Calculated properties

## ErVO4 (erbium orthovanadate) (space group I41/amd)
vdW-DF3-opt2 results
orientation-averaged shear modulus G: 54.4 GPa
Young's modulus (isotropic average): 145 GPa
isotropic Poisson ratio ν: 0.333
C11: 267 GPa
C12: 54.1 GPa
C13: 88.9 GPa
measured: C11 256.6 GPa (Brillouin scattering), C12 53 GPa (Brillouin scattering), C13 79 GPa (Brillouin scattering)

## antifluorite Na2S (space group Fm-3m)
PBE+D3 results
orientation-averaged shear modulus G: 19.1 GPa
Young's modulus (isotropic average): 47.9 GPa
isotropic Poisson ratio ν: 0.250
C11: 57.6 GPa
C12: 19.1 GPa
C13: 19.1 GPa
measured: C11 81.4 GPa (antifluorite), C12 33.4 GPa (antifluorite)